{"formula": "CuGaTeSe", "sg": "Cc", "xc": "PBEsol", "calculated band gap [eV]": 0.2, "expt.": "CuGaTeSe (I-42d): band gap = 1.4 eV (film, optical transmittance and reflectance)"}
{"formula": "Mg₂CuSn", "sg": "P4/mmm", "xc": "HSE06", "remark": "doubtful: it relaxed to a cell whose proportions differ from the given one's by over 8%", "calculated band gap [eV]": 0.0}
{"formula": "InAl₂PAs₂", "sg": "I4̄m2", "xc": "LDA", "transverse sound velocity vt of the polycrystalline aggregate [km s⁻¹]": 2.992, "elastic Debye temperature θD [K]": 349.1}
{"formula": "MgCdZnSe₃", "sg": "P1", "xc": "r2SCAN", "directionally averaged hole effective mass (harmonic mean) [m_e]": 0.368, "largest normal-mode wavenumber at the simulation cell's Brillouin-zone center [1/cm]": 292.2, "mixing enthalpy with respect to Cc Mg₂ZnSe₃ and Cc Cd₂ZnSe₃ [meV atom⁻¹]": 0.262}
{"formula": "TaRh", "sg": "Cmcm", "xc": "BEEF-vdW", "V/N [Å³ per atom]": 16}
{"formula": "TiMoCN", "sg": "P3̄m1", "xc": "PBEsol", "lowest Γ-point phonon frequency excluding acoustic modes (imaginary reported as negative) [1/cm]": 134.6, "phonon-induced electrical resistivity parallel to the basal plane at room temperature [μΩ-cm]": 26.30, "phonon-limited electrical resistivity ρc at room temperature [μΩ-cm]": 131.7, "electron-phonon mass enhancement parameter λ": 0.459, "electronic mean free path ℓ at room temperature [nm]": 3.372}
{"formula": "NaAg₂ScCl₆", "sg": "R3̄", "xc": "r2SCAN+D3(BJ)-ATM", "static εr": 10}
{"formula": "AlSiP", "sg": "P3m1", "case": "-4.5% uniaxial strain along [0001]", "xc": "WC", "strain energy [meV atom⁻¹]": 20.73, "tension-positive uniaxial stress [GPa]": -7.013}
{"formula": "Ta₄W", "sg": "R3̄m", "case": "on the lattice of V4W", "xc": "PET-OMat-S (machine-learned potential)", "lowest Γ-point phonon frequency excluding acoustic modes (imaginary reported as negative) [1/cm]": 165.8}
{"formula": "PtCo₄Pd", "sg": "P2/m", "xc": "PBEsol", "B0 [GPa]": 237}
{"formula": "Ba₄Hf₃O₁₀", "sg": "I4/mmm", "xc": "r2SCAN", "remark": "doubtful: two programs disagree under PBEsol", "static εr": 32}
{"formula": "LaScNi₂", "sg": "Amm2", "xc": "optB86b-vdW", "calculated band gap [eV]": 0.0}
{"formula": "CsKS", "sg": "P42/mmc", "case": "on the lattice of CsRbS", "xc": "HSE06", "calculated band gap [eV]": 2.5}
{"formula": "Hf₂TiCN", "sg": "R3m", "xc": "SCAN", "mean density of states in a window of roughly ±0.2 eV centred on EF [states/eV per atom]": 0.626}
{"formula": "ScZn₂", "sg": "Cmmm", "xc": "r2SCAN+D3(BJ)-ATM", "V/N [Å³ per atom]": 17}
{"formula": "SrCuSeF", "sg": "P4/nmm", "xc": "HSE06", "remark": "without LO-TO splitting", "highest phonon wavenumber at q = 0 (without LO–TO splitting) [1/cm]": 297}
{"formula": "PuCl3", "sg": "P63/m", "case": "+4.5% biaxial strain in the (0001) plane", "xc": "PBEsol+SOC", "total magnetic moment per atom [Bohr magnetons per atom]": 1.2}
{"formula": "CaMg3Te4", "sg": "Pm-3m", "xc": "PET-OMAD-S (machine-learned potential)", "G_VRH [GPa]": 29.17, "Young's modulus (Voigt–Reuss–Hill average) [GPa]": 71.27, "largest normal-mode wavenumber at the simulation cell's Brillouin-zone center [1/cm]": 223.2, "mixing enthalpy with respect to Fm3̄m CaTe and Fm3̄m MgTe [meV atom⁻¹]": 35.49, "isotropic Poisson ratio (VRH)": 0.222, "vL (polycrystal) [km s⁻¹]": 4.141}
{"formula": "SnGeSi₄", "sg": "I4̄m2", "case": "-2.25% biaxial strain in the (001) plane", "xc": "HSE06", "calculated smallest direct gap [eV]": 0.934}
{"formula": "BaLaMnO₄", "sg": "I4mm", "xc": "optB88-vdW", "total magnetic moment per atom [Bohr magnetons per atom]": 0.6}
{"formula": "Pt₅Rh", "sg": "P6̄2m", "xc": "PBEsol", "mass per unit volume [g/cm^3]": 20.07, "average nearest-neighbour interatomic distance [Å]": 2.714, "lattice parameter a [Å]": 4.718, "unit cell dimension c [Å]": 4.630, "average Rh-site bond length (12 nearest neighbors) [Å]": 2.758}
{"formula": "Sr₂IrGaN", "sg": "P4/mmm", "xc": "r2SCAN", "E_f [eV per atom]": -0.6}
{"formula": "NaLiAu2F8", "sg": "C2/m", "case": "+3.6% biaxial strain in the (001) plane", "xc": "evGW@r2SCAN", "calculated smallest direct gap [eV]": 8.177}
{"formula": "hexagonal ZrO", "sg": "P-62m", "xc": "HSE06", "mean density of states in a window of roughly ±0.2 eV centred on EF [states/eV per atom]": 0.018}
{"formula": "CaCl₂ (calcium dichloride)", "sg": "Pbcn", "xc": "LDA", "V/N [Å³ per atom]": 25, "expt.": "CaCl2 (Pnnm): volume = 28.09 Å³/atom (diffraction)"}
{"formula": "Pt2AlGaGe2", "sg": "P-4m2", "xc": "HSE06", "mean density of states in a window of roughly ±0.4 eV centred on EF [states/eV per atom]": 0.252, "mixing enthalpy with respect to F4̄3m PtAlGe and F4̄3m PtGaGe [meV atom⁻¹]": -0.392}
{"formula": "TaNb2Sb3", "sg": "Imm2", "case": "at 3 GPa", "xc": "HSEsol", "calculated band gap [eV]": 0.0}
{"formula": "SnGe₂S₆", "sg": "C2/c", "xc": "PBEsol", "E_f [eV per atom]": -0.3}
{"formula": "La₂W₄PbSiGe₂C₂", "sg": "I4mm", "xc": "r2SCAN", "V/N [Å³ per atom]": 18}
{"formula": "Cu₄Zn₂SiGeSe₅S₃", "sg": "P1", "xc": "PBEsol", "vL (polycrystal) [km s⁻¹]": 4.822, "transverse sound velocity vt of the polycrystalline aggregate [km s⁻¹]": 2.498, "elastic Debye temperature θD [K]": 307.9}
{"formula": "TiAl₃ (titanium trialuminide)", "sg": "Pm3̄m", "case": "on the lattice of TiRu3", "xc": "PET-OMat-S (machine-learned potential)", "lowest Γ-point phonon frequency excluding acoustic modes (imaginary reported as negative) [1/cm]": 293.1}
{"formula": "AgScSe₂", "sg": "R3̄m", "xc": "LDA", "lowest Γ-point phonon frequency excluding acoustic modes (imaginary reported as negative) [1/cm]": 63.95}